{"formula": "Ti2Fe4SnC", "sg": "P4/mmm, No. 123", "case": "-2.4% (100) biaxial strain", "xc": "PET-OMat-S (machine-learned potential)", "mean atomic volume [A^3/atom]": 11.6}
{"formula": "SnSi2O6", "sg": "C2, No. 5", "case": "+1.5% (001) biaxial strain", "xc": "rigid-ion Morse (force field)", "mean atomic volume [A^3/atom]": 15.2}
{"formula": "NbMoCN", "sg": "P3m1", "case": "+1% uniaxial strain along [0001]", "xc": "PET-MAD-S 1.6 (machine-learned potential)", "mean atomic volume [A^3/atom]": 10.6}
{"formula": "LaYPt4Ga4", "sg": "P4mm, No. 99", "case": "+2% (001) biaxial strain", "xc": "r2SCAN meta-GGA", "mean atomic volume [A^3/atom]": 19.0}
{"formula": "HgZnSeTe", "sg": "P3m1, No. 156", "xc": "Stillinger-Weber (force field)", "mean atomic volume [A^3/atom]": 28.2}
{"formula": "Ag7In3", "sg": "P3m1, No. 156", "case": "-1.6% [0001] uniaxial strain", "xc": "DFT (PBE)", "remark": "doubtful: the k-mesh, or the interpolation on it, may be too coarse", "mean atomic volume [A^3/atom]": 20.2}
{"formula": "Mg3Ir", "sg": "P6_3/mmc, No. 194", "observed": "volume 18.43 Å³/atom (diffraction)", "xc": "DFT (PBE)", "mean atomic volume [A^3/atom]": 17.6}
{"formula": "Sb2V2P3Cl3", "sg": "Pmm2", "case": "at 0.5 GPa", "xc": "DFT (PBEsol)", "mean atomic volume [A^3/atom]": 21.3}